r2SCAN+rVV10 gives PtRh₃Se₈ (space group C2/m, No. 12) a R(450 nm) of 52 %, a R(550 nm) of 49 %, a R(633 nm) of 46 % and a R(650 nm) of 46 %.

r2SCAN+rVV10 predicts that Ag₂CdGeTe₃Se (space group Cm, No. 8) has an occupied Se 4p band center relative to the valence band maximum of -3.25 eV.

r2SCAN+rVV10 predicts that LiRaPo2 (space group P4/nmm) has a plasma energy of 4.17 eV, an rms Fermi velocity ⟨v_F²⟩^(1/2) of 14.1 ×10⁵ m/s, a λ × ρ0 of 39.9 ×10⁻¹⁶ Ω m², a lowest plasma frequency ωp of 0.08 eV, a maximum plasma frequency of 5.11 eV and a best-axis ρλ of 26.6 ×10⁻¹⁶ Ω m².

r2SCAN meta-GGA predicts that Ba₂Zn₂Al₃ (space group C2/m, No. 12) has an interband ε2 averaged over 800–2500 nm of 27.

r2SCAN+rVV10 gives Tl₂(C₂H₂O₄)(C₂O₄) (space group P2₁/c, No. 14) a ∂Eg/∂p of -42.3 meV/GPa, a calculated bandgap volume deformation potential αV of 1.17 eV, a calculated dE_g^dir/d ln V of 0.75 eV and a bulk modulus of 27.6 GPa.

r2SCAN meta-GGA gives Sr₃Au₈ (space group Immm, No. 71) an average Bader charge of Sr of 1.48 e and an average Bader charge of Au of -0.56 e.

r2SCAN meta-GGA predicts that ScNiCuIn (space group F4̄3m, No. 216) has a L* value of 75, a CIELAB a* (+ red, − green) of 7, a color parameter b* of 14 and a C*ab of 15.

r2SCAN meta-GGA predicts that NbIrZn2 (space group Pmmn) has an interband imaginary permittivity ε″ at 0.5 eV of 32, an interband imaginary permittivity ε″ at 0.75 eV of 26, an interband imaginary permittivity ε″ at 1 eV of 23, an interband imaginary permittivity ε″ at 1.25 eV of 23, an interband imaginary permittivity ε″ at 1.5 eV of 28 and an interband imaginary permittivity ε″ at 2 eV of 27.

r2SCAN meta-GGA gives Zr₆C₂O₃N (space group C2/m, No. 12) a 2p orbital population per N atom (occupied states) of 4.1 and a mean energy of the filled nitrogen 2p states measured from the Fermi level of -5.59 eV.

r2SCAN meta-GGA gives Fe₅Co₂ (space group P1̄, No. 2) an elastic constant C45 of 17.5 GPa, an elastic constant C46 of -28.4 GPa and an elastic constant C56 of -0.2 GPa.

r2SCAN meta-GGA gives SrIr2O6 (space group P-31m) an average iridium spin moment with its induced spin polarisation included of 1.71 μB.

r2SCAN meta-GGA gives VFePt₁₄ (space group P4/mmm, No. 123) a magnetic moment per atom of 0.40 μB per atom.

r2SCAN meta-GGA gives IrPd₂Sb₆ (space group P3̄1m, No. 162) a plasma energy of 3.51 eV, an rms Fermi velocity ⟨v_F²⟩^(1/2) of 5.32 ×10⁵ m/s, a λ × ρ0 of 22.1 ×10⁻¹⁶ Ω m², a lowest plasma frequency ωp of 3.28 eV, a maximum plasma frequency of 3.94 eV and a best-axis ρλ of 18.4 ×10⁻¹⁶ Ω m².

r2SCAN meta-GGA predicts that Cu₂ScSe₃ (space group C2/m, No. 12) has an elastic constant C44 of 16.2 GPa, an elastic constant C55 of 22.0 GPa, an elastic constant C66 of 21.1 GPa, an elastic constant C15 of 16.2 GPa, an elastic constant C25 of 7.9 GPa and an elastic constant C35 of 6.7 GPa.

r2SCAN meta-GGA predicts that Mg8PtIn5 (space group I-4m2) has a L* value of 91, a CIELAB a* (+ red, − green) of 0.00, a color parameter b* of 0.00 and a C*ab of 1.

r2SCAN+rVV10 gives La₂CoSe (space group Cmcm, No. 63) a plasma energy of 2.02 eV, an rms Fermi velocity ⟨v_F²⟩^(1/2) of 3.38 ×10⁵ m/s, a λ × ρ0 of 46.9 ×10⁻¹⁶ Ω m², a lowest plasma frequency ωp of 0.47 eV, a maximum plasma frequency of 2.60 eV and a best-axis ρλ of 29.6 ×10⁻¹⁶ Ω m².

r2SCAN meta-GGA predicts that Sc₆Ge₂SiSe₃ (space group C2/m, No. 12) has a R(450 nm) of 38 %, a R(550 nm) of 40 %, a R(633 nm) of 44 % and a R(650 nm) of 45 %.

r2SCAN+rVV10 gives Sr₂Sb₂O₂Te₃ (space group C2/m, No. 12) a ratio of bulk to shear moduli (K/G) of 1.86, a longitudinal sound velocity vL of 3.38 km s⁻¹, a speed of sound (transverse waves) of 1.89 km s⁻¹, an average speed of sound of 2.11 km s⁻¹, a Debye temperature TD of 209 K and a glass limit of κ_lat of 0.44 W/(m·K).

r2SCAN+U+rVV10 predicts that MnF5 (space group Pbcm) has an electron DOS effective mass of 9.5 m0, an effective density of states at the conduction band edge at room temperature of 7.3e+20 per cm³, an energy of the next same-spin conduction band above the lowest conduction band of 0.00 eV, a separation between the spin-up and spin-down conduction band minima of 2.05 eV, a hole effective mass of 4.4 m0 and a m*_DOS,h of 2.9 m0.

r2SCAN meta-GGA predicts that Mn₃Ga₄ (space group C2/m, No. 12) has a magnetic moment per atom of 0.00 μB per atom.

r2SCAN+U gives CdInNpBr₆ (space group P3̄1c, No. 163) a 4d orbital population per Cd atom (occupied states) of 10, an occupied Cd 4d band center relative to the valence band maximum of -8.19 eV, a 5s orbital population per In atom (occupied states) of 2.0, an occupied In 5s band center relative to the valence band maximum of -2.38 eV, a 5p orbital population per In atom (occupied states) of 0.7 and a 6d orbital population per Np atom (occupied states) of 1.7.

r2SCAN+rVV10 predicts that SrPbHgCl₆ (space group P3̄1c, No. 163) has an average Bader charge of Sr of 1.64 e, an average Bader charge of Pb of 1.37 e, an average Bader charge of Hg of 0.97 e and an average Bader charge of Cl of -0.66 e.

r2SCAN+rVV10 gives C9H18CoN3OS2 (space group P-1) a magnitude of CQ(O) of 7.94 MHz and a highest-frequency O NQR line of 2.34 MHz.

r2SCAN+U+rVV10 shifted to the HSE06 gap predicts that NH₄FeCl₃ (space group P1, No. 1) has a n∞ of 1.76, an ε∞ of 3.09, an optical constant n at 589 nm of 1.79, a double refraction at long wavelengths of 0.035, a 589 nm birefringence of 0.042 and a V-number of 35.

r2SCAN+rVV10 gives LaY2ScAs4 (space group P2/m) a dNN(Sc–As) of 2.86 Å, a dNN(Y–As) of 2.86 Å and a dNN(La–As) of 2.96 Å.

r2SCAN meta-GGA predicts that CoIrAl₂ (space group P4/mmm, No. 123) has a maximum ρλ over the transport axes of 32.6 ×10⁻¹⁶ Ω m².

r2SCAN meta-GGA gives Y3Sc3In2 (space group Pmmm) a maximum ρλ over the transport axes of 29.5 ×10⁻¹⁶ Ω m² and a spin polarization of the current of 16 %.

r2SCAN meta-GGA predicts that ScMgCo (space group Cmcm, No. 63) has a shear elastic modulus of 35.9 GPa, a Young's modulus of elasticity of 90.0 GPa, a Poisson's ratio of 0.25, a volumetric mass density of 3.76 g/cm^3, a bulk modulus of 59.8 GPa and a universal anisotropy index A^U of 1.2.

r2SCAN meta-GGA gives alpha-Al2O3 (space group R-3c) a valence-band separation Ev1 − Ev2 of 0.00 eV.

r2SCAN shifted to the HSE06 gap predicts that AgZnGaF₆ (space group P3̄1c, No. 163) has a n∞ of 1.50, an ε∞ of 2.25, an optical constant n at 589 nm of 1.51, a double refraction at long wavelengths of 0.011, a 589 nm birefringence of 0.011 and a V-number of 68.

In experiments on Al2(SeO4)3 (R-3), the density is 3.56 g/cm³ (rhombohedral, powder). r2SCAN meta-GGA gives aluminum selenate (space group R3̄, No. 148) an energy above the convex hull of 0.0 meV atom⁻¹, a cohesive energy of 4.29 eV/atom and a volumetric mass density of 3.61 g/cm^3.

Experiment gives WSeS (P3m1) an optical gap of 1.9 eV (film, 1 layer, 0 K, photoluminescence). HSE06 hybrid DFT gives tungsten sulfoselenide (space group P3̄m1, No. 164) a calculated electronic band gap of 1.39 eV.